Simulation summary

Sr2HfPbO6 (P2_1/c) by DFT-PBEsol => average electron effective mass 0.50 m₀
scheelite-type CsTcO4(001) surface (I4_1/a), 10.4-Å-thick slab by DFT (LDA) => CBM depth below vacuum 4.05 eV
ordered In0.6Al0.4P(100) surface (C2), 4.5-Å-thick slab by MS0 => calculated VBM–CBM gap 1.22 eV [experiment: In0.6Al0.4P (alloy, P63mc): band gap = 2.23 eV (nanostructure, 300 K, photoluminescence)]
Hf5C4N (C2/m), Mo substituting for Hf (site 1 of 3), 1 in 15 by optB88-vdW (remark: doubtful: it includes the strain energy of another functional's geometry) => energy of substitution 2.85 eV
tolovkite (IrSbS), (001) face, 9.0-Å-thick slab by DFT-r2SCAN => IP 5.05 eV
YbRh2Si2 (I4/mmm), neutral silicon monovacancy, vs. pure elements, 25 atoms/cell by DFT-PBEsol => energy of formation 3.65 eV
α-Gd2S3 by DFT-r2SCAN (remark: doubtful: it includes the strain energy of another functional's geometry) => formation energy per atom -2.34 eV/atom
SrAg8Ga4 (C2/m), neutral silver monovacancy (14-fold site), vs. pure elements, 26 atoms/cell by DFT-PBEsol => energy of formation 0.67 eV
Pd3S2(10-11) surface (R32), 8.7-Å-thick slab by optB88-vdW => DOS near EF (about ±0.2 eV) 0.454 states/eV per atom
double perovskite La2ZnPtO6 by LMBJ => calculated maximum bandgap in the neighbourhood of the Fermi energy 2.797 eV, calculated highest occupied to lowest unoccupied eigenvalue gap 2.797 eV
SrRh2P2 (P3_221), ruthenium-on-rhodium substitution (site 2 of 2), 1-in-12 replacement by DFT-HSE06 => calculated maximum bandgap in the neighbourhood of the Fermi energy 0.434 eV, calculated highest occupied to lowest unoccupied eigenvalue gap 0.000 eV
Y3Rh4In7 (P-1), neutral rhodium monovacancy (9-fold site), calculated in a cell of 28 atoms by r²SCAN+SOC => DOS near EF (about ±0.4 eV) 0.505 states/eV per atom
Ti2MoGe2Si4(001) surface (C222), 6.5-Å-thick slab by HSEsol => calculated VBM–CBM gap 0.00 eV
LiCrS2 (C2/m), neutral interstitial lithium, calculated in a cell of 32 atoms by DFT-PBEsol => max. displacement of host atoms 0.321 Å
Cu6Al(0001) surface (R-3m), 14.3-Å-thick slab by WC => work function Φ 4.77 eV
YHBrI (P63mc), sheet, 3 layers by PET-OMat-S+D3(BJ) (machine-learned potential) => cleavage energy Ecl 0.28 J/m2
SrNa2SeS (C2/m) by DFT-PBEsol => crystallographic density Dx 3.163 g/cm^3, mean nearest-neighbor separation 2.826 Å, lattice parameter along the a axis 16.61 Å, length of lattice vector b 4.494 Å, c 7.785 Å, conventional unit-cell parameter β 117.9 degrees
ZrTi5Ga2C2 (Amm2) by DFT-PBEsol => atomic volume 14.3 Å^3/atom
Fe8Ir(100) surface (I4/mmm), 8.5-Å-thick slab by DFT-r2SCAN => magnetic moment 2.69 Bohr magnetons per atom
ZrNbSn (I4/mmm) by PBEsol+DMFT => largest paramagnetic-state d-shell local moment at long times 0.104 Bohr magnetons, max. instantaneous d moment 1.729 Bohr magnetons, mass enhancement m*/m 1.062
HfCo5 (F-43m) by DFT-r2SCAN => DOS near EF (about ±0.4 eV) 1.039 states/eV per atom, spin polarisation in the vicinity of the Fermi level -63.82 %, maximum spin magnetic moment on a single atom 1.863 Bohr magnetons
CaAuAs, (11-20)-oriented slab, film thickness ~11 Å, plane indexed on the ordered lattice, Bi replacing the outermost As atoms by DFT-PBEsol => mean nearest-neighbor separation 2.713 Å, vertical distance between the top and bottom atoms 9.980 Å, nearest-neighbour distance from a substitution site to the rest of the slab 2.686 Å
Fe2Nb2O7(010) surface (C2/m), 12.1-Å-thick slab by DFT-r2SCAN => mean nearest-neighbor separation 1.887 Å, z_max − z_min of the slab's atomic positions 11.04 Å, shortest interatomic distance 1.805 Å
anatase TiO2 by SevenNet-l3i5+D3(BJ) (machine-learned potential) => atomic volume 11.5 Å^3/atom [experiment: volume = 11.36 Å³/atom (diffraction)]